Computed values

[HSE06] BaIn2O4 in P21/c: calculated band-gap energy = 2.74 eV; vs measured: band gap = 2.8 eV (monoclinic, powder, diffuse reflectance)
[HSE06] monoclinic CaAl2O4 in No. 4: calculated band-gap energy = 6.01 eV
[r2SCAN+U] triclinic Ca4Al3CrSiBO14 in No. 1: calculated band-gap energy = 2.29 eV
[HSE06] CsRbBi2 in P212121: calculated band-gap energy = 0.65 eV